Simulation summary

tetragonal B2S2Te in I41md
functional: PET-OMat-S (machine-learned potential)
G_Hill: 55.54 GPa
polycrystalline Young's modulus (Hill): 133.3 GPa
stiffness matrix element C11: 161.2 GPa
stiffness matrix element C12: 36.13 GPa
stiffness matrix element C13: 30.15 GPa
stiffness matrix element C33: 151.4 GPa

orthorhombic AlNiPtAs in Pmn21, under biaxial strain of -0.75% in the (001) plane
functional: DFT (PBE)
average DOS within approximately ±0.2 eV of the Fermi level: 0.317 states/eV per atom
elastic strain energy: 0.884 meV per atom
average in-plane stress (σxx + σyy)/2 (tensile > 0): -1.300 GPa

β-quartz GeO2
functional: PET-OMat-S (machine-learned potential)
cell volume per atom: 16.8 Å³/atom
experiment: GeO2 (P42/mnm): volume 9.23 Å³/atom (diffraction)

ScInAl2N4 in P3m1, -3% biaxial strain in the (10-10) plane
functional: GW (G0W0 from PBE)
calculated electronic band gap: 2.55 eV

OsPAs in Pmn21
functional: MACE-MPA-0 (machine-learned potential)
lowest optical phonon frequency at Γ (imaginary shown as negative): 119.5 cm-1

tetragonal MgAlCH in P4/mmm, +1.5% uniaxial deformation along [110]
functional: DFT (PBEsol)
remark: without LO-TO splitting
highest-frequency Γ mode without LO–TO splitting: 939 cm-1

CaCu5-type Ni5Y, under biaxial strain of +2% in the (0001) plane
functional: DFT (PBEsol)
cell volume per atom: 13.4 Å³/atom
experiment: unstrained Ni5Y (P6/mmm): volume 13.65 Å³/atom (diffraction)

perovskite CrYO3
functional: MACE-MPA-0 (machine-learned potential)
remark: not the ground state
cell volume per atom: 11.5 Å³/atom

cubic PbZrSr2O6 in Fm-3m
functional: DFT (PBEsol)
cell volume per atom: 14.5 Å³/atom

orthorhombic BaF2 in Pnma
functional: HSE06 hybrid DFT
calculated electronic band gap: 9.19 eV
experiment: BaF2 (Fm-3m): band gap 10.6 eV

tetragonal MoOF2 in P4/mmm, pressurized to 3 GPa
functional: DFT-LDA
D_calc: 4.305 g/cm^3

tetragonal ordered Sn0.1Si0.4Ge0.5 in I-4m2
functional: DFT (PBE)
remark: doubtful: the gap is so narrow that the bands may be inverted
harmonic mean of the directional hole effective masses: 0.091 mₑ

hexagonal Co3GdB2 in P6/mmm
functional: PET-OMat-S (machine-learned potential)
cell volume per atom: 11.0 Å³/atom
experiment: volume 11.29 Å³/atom (diffraction)

In2GaAlS6 in P-6m2, at 4 GPa
functional: PET-OMAD-S (machine-learned potential)
cell volume per atom: 19.8 Å³/atom

trigonal Pt2Pd3Ge2Sn3 in P3m1, pressurized to 6 GPa
functional: DFT (PBEsol)
cell volume per atom: 18.7 Å³/atom

orthorhombic SnSi2Ge3 in Imm2, -0.5% uniaxial deformation along [001]
functional: r2SCAN meta-GGA
remark: without LO-TO splitting
highest-frequency Γ mode without LO–TO splitting: 406 cm-1

monoclinic ordered Hf0.125Ti0.875Si in Pm, under biaxial strain of -4.5% in the (001) plane
functional: rev-vdW-DF2
average DOS within approximately ±0.4 eV of the Fermi level: 0.421 states/eV per atom

cubic PbCsBr3 in Pm-3m, under biaxial strain of -1% in the (111) plane
functional: SCAN
cell volume per atom: 41.1 Å³/atom
experiment: unstrained PbCsBr3 (Pm-3m): volume 40.45 Å³/atom (diffraction)

4H hexagonal Ag, under +2.25% shear between [1-100] and [0001]
functional: PET-MAD-S 1.6 (machine-learned potential)
elastic strain energy: 0.665 meV per atom
σ_shear: 0.556 GPa

orthorhombic NbKO3 in Amm2, starting from the Pm structure
functional: DFT (PBEsol)
relative energy vs. the Pm-3m polymorph: -5.94 meV per atom

B2AlP2As in P3m1
functional: PET-MAD-S 1.6 (machine-learned potential)
lowest optical phonon frequency at Γ (imaginary shown as negative): 110.0 cm-1

tetragonal Co5NbTa2Ti2 in P4/mmm
functional: DFT (PBEsol)
remark: doubtful
d_max from Co to its first coordination shell: 3.017 Å

orthorhombic ordered Sn0.5Si0.25Ge0.25O2 in Imm2
functional: SCAN
remark: doubtful: it includes the strain energy of another functional's geometry
E_form: -2.08 eV per atom

trigonal GaSc2N3 in P3m1, P3m1 site ordering, fraction of unlike pairs = 17%
functional: DFT (PBE)
cell volume per atom: 13.6 Å³/atom

trigonal Sn2TiS6 in P-3m1
functional: DFT-LDA
remark: doubtful: it includes the strain energy of another functional's geometry
E_form: -0.79 eV per atom

W3MoGeSi7 in Cm, +1.2% biaxial strain in the (001) plane
functional: r2SCAN+rVV10
calculated electronic band gap: 0.00 eV

Co3Ga2Sn2 in Cm
functional: SevenNet-l3i5 (machine-learned potential)
remark: without LO-TO splitting
highest-frequency Γ mode without LO–TO splitting: 247 cm-1

rock-salt HfC in Fm-3m, under biaxial strain of -0.5% in the (001) plane
functional: r2SCAN meta-GGA
average DOS within approximately ±0.2 eV of the Fermi level: 0.130 states/eV per atom

monoclinic Y6ZnSiN8 in Pm
functional: DFT (PBE)
electron effective mass m*: 0.40 mₑ

monoclinic ordered Ta1.5Nb1.5CN2 in Cm, under biaxial strain of +2% in the (001) plane
functional: PET-OMat-S (machine-learned potential)
elastic strain energy: 14.50 meV per atom
average in-plane stress (σxx + σyy)/2 (tensile > 0): 10.14 GPa

monoclinic ZrSe3 in P21/m, -0.75% uniaxial deformation along [100]
functional: rev-vdW-DF2
cell volume per atom: 23.7 Å³/atom
experiment: unstrained ZrSe3 (P21/m): volume 23.89 Å³/atom (diffraction)

orthorhombic W3Nb in Ama2
functional: PET-MAD-S 1.6 (machine-learned potential)
E_form: 0.07 eV per atom